DFT results

formula, space group, case, method, remark, result, measured
BaCd, Pm-3m, "(110) surface, 14.7 Å film", TASK, -, E_vac − EF 1.80 eV, -
MoPtNi2, I-4m2, -, PBEsol, -, Debye temperature derived from elastic moduli 407.9 K, -
CoNi2, I41/amd, -, PET-OMat-S (machine-learned potential), -, bulk modulus B 188 GPa, -
SiCl2, Pnma, "neutral Si-on-Cl antisite (site 1 of 2), 24-atom cell", r2SCAN+D3(BJ), -, average outward displacement of the defect's nearest neighbors -0.028 Å; maximum host-atom displacement Δr_max 0.268 Å, -
AlTiZr2, "Fm-3m, no. 225", -, r2SCAN+D3(BJ)-ATM, -, average DOS within approximately ±0.2 eV of the Fermi level 0.731 states/eV per atom; Fermi velocity averaged over the Fermi surface 3.118 10⁵ m/s; spin polarization near the Fermi level -30.22 %; largest local spin magnetic moment μ_spin 1.768 Bohr magnetons, -
Sn2In3AuS8, R3m, "neutral Sn vacancy (4-fold site), 28-atom cell", PBEsol, -, average DOS within approximately ±0.4 eV of the Fermi level 0.264 states/eV per atom, -
MgO4Sn3, "C2/m, no. 12", -, r2SCAN+D3(BJ), -, calculated energy band gap 1.33 eV, -
Ca2Mg6Y, "P6/mmm, no. 191", "(10-10) face, 7.9 Å film", HSE06, -, E_vac − EF 3.34 eV, -
Sb2AsS2, C2/m, "Si substituting for As, 1 in 6", r2SCAN+rVV10, doubtful: it includes the strain energy of another functional's geometry, energy of substitution 1.02 eV, -
ordered BaIn0.5Ga1.5, "Fmmm, no. 69", -, optB88-vdW, -, average DOS within approximately ±0.4 eV of the Fermi level 0.638 states/eV per atom, -
SnTe3, P4/mmm, "(110) surface, 15.7 Å film", MS-PBEl, doubtful, E_vac − EF 4.47 eV, -
Al5Fe6Mn, "Cmmm, no. 65", -, SevenNet-l3i5 (machine-learned potential), -, lowest Γ-point phonon frequency excluding acoustic modes (imaginary reported as negative) 87.12 cm^-1, -
As6Sc5Ti, "C2/m, no. 12", -, r2SCAN, -, lattice parameter along the a axis 6.634 Å; unit-cell parameter b 11.49 Å; lattice constant c 6.635 Å; crystal density 5.032 g cm⁻³; mean nearest-neighbor separation 2.673 Å; β angle of the conventional unit cell 109.5 °, -
α-AuTi, -, "Pd(Au), 1 in 16", r2SCAN+SOC, -, average DOS within approximately ±0.4 eV of the Fermi level 0.557 states/eV per atom, -
Ca2LaN2, "R-3m, no. 166", "(11-20) face, 7.4 Å film", TASK, doubtful, E_vac − EF 1.50 eV, -
MgSO4 (magnesium sulfate), "I-4, no. 82", "(100) face, 13.1 Å film", r2SCAN+D3(BJ), doubtful: it includes the strain energy of another functional's geometry, surface energy 0.53 J/m^2, -
MgPd8, "I4/mmm, no. 139", "(100) face, 12.4 Å film", r2SCAN, -, surface energy 1.83 J/m^2, -
ordered In0.375Ga0.5Al0.125As, "Amm2, no. 38", "Al(In)^0 (site 3 of 3), 32-atom cell, from the pure elements", SCAN+rVV10, doubtful: it includes the strain energy of another functional's geometry, energy of formation -0.43 eV, -
MoSnW, "I4/mmm, no. 139", -, r2SCAN, -, calculated energy band gap 0.00 eV, -
Pt5Sn, "Cmmm, no. 65", "V(Pt)^0 (site 2 of 3), 36-atom cell", HSE06, -, average DOS within approximately ±0.4 eV of the Fermi level 0.562 states/eV per atom, -
Fe3Ti2Zr, "P4/mmm, no. 123", -, EAM (force field), -, bulk modulus B 140 GPa, -
Li8Pb3, "C2/m, no. 12", -, r2SCAN, -, shortest interatomic distance 2.827 Å, -
AgBa2HfLiS5, "P-1, no. 2", -, HSE06, doubtful: it includes the strain energy of another functional's geometry, energy relative to the composition-weighted average of Ba2Li2HfS5 and Ba2Ag2HfS5 in their C2/m forms -3.230 meV atom⁻¹, -
VB, Pnma, -, r2SCAN, -, atomic volume 9.0 Å3/atom, "VB (Cmcm): volume 9.16 Å³/atom (295 K, diffraction)"
ordered MoS0.5SeTe0.5, -, "V(Mo)^0 (next to 2 S, 2 Se and 2 Te) in a sheet, 36-atom cell", HSE06, doubtful, CBM depth below vacuum 4.65 eV, -
alpha-vanadium(V) oxide, -, "(100) face, 7.1 Å film", r2SCAN, -, calculated minimum vertical band gap 2.438 eV, "bulk V2O5 (Pmmn): smallest direct gap 2.3 eV (powder, diffuse reflectance)"
Ti4GeC2P, P-6m2, "neutral Ti vacancy (site 1 of 2), 32-atom cell, from the pure elements", HSE06, doubtful: it includes the strain energy of another functional's geometry, energy of formation 6.00 eV, -
InGa5TeSe3S2, Cm, -, r2SCAN+D3(BJ), -, atomic volume 25.5 Å3/atom, -
AsF6HK2, "P1, no. 1", -, HSE06, -, lattice parameter along the a axis 4.847 Å; unit-cell parameter b 6.447 Å; lattice constant c 6.968 Å, -
Mg2Rh2Zn, "P4/mbm, no. 127", -, PBEsol, -, formation enthalpy -0.37 eV per atom, -
ordered ScTe0.5S0.5, "P63/mmc, no. 194", "(11-20) face, 7.6 Å film", r2SCAN, -, surface energy 0.95 J/m^2, -
AlAu, "Pnma, no. 62", -, PET-OMAD-S (machine-learned potential), -, atomic volume 17.0 Å3/atom, -